Compound	Space group	Case	Method	Remark	Result	measured
ordered Ge1.5Si1.5N4	Imm2, orthorhombic	biaxial ε∥ = +1%, (001) plane	DFT (PBEsol)	-	strain energy Es 2.555 meV per atom; average of the two in-plane principal stresses (tension taken as positive) 4.408 GPa	-
Nb6AsP5	C2, monoclinic	+2% [100] uniaxial strain	DFT (PBE)	-	atomic volume 16 Å³/atom	-
rock salt boron nitride	-	-	rev-vdW-DF2	-	ρ_calc 3.823 g/cm^3; mean NN distance 1.753 angstrom; lattice parameter a 3.507 angstrom; closest interatomic contact involving boron 1.753 angstrom	BN (phase not stated): density = 2.27 g/cm³ (theoretical density)
Pd2NCl	P-4m2	-	DFT (PBEsol)	-	G_Hill 24.46 GPa; modulus of elasticity (Hill average) 68.84 GPa; c11 183.1 GPa; c12 57.42 GPa; c13 104.3 GPa; c33 262.6 GPa	-
paratellurite (tellurium dioxide)	-	biaxial ε∥ = -1.5%, (100) plane	DFT (PBEsol)	-	harmonic mean of the directional hole effective masses 1.587 m_e; strain energy Es 1.932 meV per atom; average of the two in-plane principal stresses (tension taken as positive) -1.241 GPa	-
CdZrO2Br2	P4mm, tetragonal	in the PbZrO2Br2 lattice	GLLB-SC	doubtful	harmonic mean of the directional hole effective masses 1.863 m_e	-
Na4FeO3	Cc	-1% uniaxial strain along [001]	DFT (PBEsol)	-	atomic volume 15 Å³/atom	unstrained Na4FeO3 (Cc): volume = 14.99 Å³/atom (diffraction)
cubic titanium carbide	-	-	DFT (PBE)	-	DOS within ~0.2 eV of EF 0.150 states/eV per atom; G_Hill 179.4 GPa; modulus of elasticity (Hill average) 435.6 GPa; c11 519.5 GPa; c12 121.4 GPa; c44 167.3 GPa	shear modulus = 192.9 GPa (isotropic average), Young's modulus = 430 GPa (whisker), C11 = 500 GPa (NaCl structure), C12 = 113 GPa (NaCl structure), C44 = 175 GPa (NaCl structure)